Simulation summary

When Ba4SnS5 (I4/m) is calculated with PET-OMat-S (machine-learned potential), the average volume per atom is 32.0 A^3/atom.

When GeSe (C2/m, No. 12) is calculated with LDA, the average volume per atom is 22.0 A^3/atom. In experiments on GeSe (Pnma), the volume is 22.91 Å³/atom (diffraction).

We ran MACE-MPA-0 (machine-learned potential) on BFe3 (Pnma, No. 62) and found that its average volume per atom is 9.8 A^3/atom.

When AlLaMgY (F-43m, No. 216) is calculated with PBEsol, the average volume per atom is 26.0 A^3/atom.

When Co3Nb (Fmmm, No. 69) is calculated with PBEsol, the average volume per atom is 11.7 A^3/atom.

When CdCl2OPb (P2_1/c, No. 14) is calculated with PBEsol, the average volume per atom is 22.3 A^3/atom.

When Bi2Hf3Pd3Sb (P-6, No. 174) is calculated with PET-OMat-S (machine-learned potential), the average volume per atom is 20.9 A^3/atom.

We ran PET-OMAD-S (machine-learned potential) on Y3Sc3RhPb2 (P-62m) and found that its average volume per atom is 24.7 A^3/atom.

When NbTi (P4/nmm, No. 129) is calculated with PET-OMat-S (machine-learned potential), the average volume per atom is 17.8 A^3/atom.

When CuGeTa (Pnma, No. 62) is calculated with PBEsol, the average volume per atom is 14.4 A^3/atom.

When Hf2S5TeZr (P1, No. 1) is calculated with PET-OMat-S+D3(BJ) (machine-learned potential), the average volume per atom is 23.3 A^3/atom.

When AlAuHfNi (P-3m1, No. 164) is calculated with r²SCAN+rVV10, the average volume per atom is 16.1 A^3/atom.